DFT results

tantalum disulfide [#166], 2D sheet, 1 layer by rev-vdW-DF2 → work function 5.24 eV [lab value: TaS2 (P63/mmc): work function = 5.6 eV]
SnSi7C8 [F-43m] by MACE-MPA-0 (machine-learned potential) → Poisson's ratio (Voigt–Reuss–Hill average) 0.220, empirically estimated Vickers hardness 20.72 GPa, polycrystalline P-wave velocity 9.996 km/s, speed of sound (shear waves, polycrystal) 5.990 km/s, Debye temperature from elastic constants 882.8 K
molybdenum ditelluride, 2D sheet by HSE06 (remark: doubtful: this k-mesh is coarse for a metal) → work function 4.57 eV
PtCu5 [#164], (10-10)-oriented surface, 4.5 Å film by PBEsol → surface energy per unit area 1.85 J/m^2